First-principles data

| crystal | space group | system | theory | remark | ω_max(Γ) [cm-1] | observed |
|---|---|---|---|---|---|---|
| trigonal Al1 Ga1 N1 P1 | No. 156 | -1.5% uniaxial deformation along [11-20] | r2SCAN meta-GGA | without LO-TO splitting | 735 | - |
| Ir5RhSi4 | C2/m | +3.6% biaxial strain in the (001) plane | HSE06 hybrid DFT | without LO-TO splitting | 452 | - |
| orthorhombic CuGeO3 | Pmma | -1% biaxial strain in the (001) plane | HSE06+D3(BJ) | not the ground state; without LO-TO splitting | 900 | unstrained CuGeO3 (orthorhombic, non-dimerized, Pmma): highest zone-centre phonon = 890.9 cm⁻¹ (single crystal, inelastic neutron scattering) |
| cubic Co3 In1 N1 | No. 221 | - | r2SCAN meta-GGA | without LO-TO splitting | 545 | - |